At the HSE06 level, BaSbO₃ (No. 148) (under biaxial strain of -1.5% in the (112̄0) plane) (remark: without LO-TO splitting) shows a maximum zone-center phonon frequency (no LO-TO splitting) of 659 cm⁻¹. Experiment gives unstrained BaSbO3 (breathing-distorted cubic perovskite, Fm-3m) a highest zone-centre phonon of 672 cm⁻¹ (powder, Raman scattering).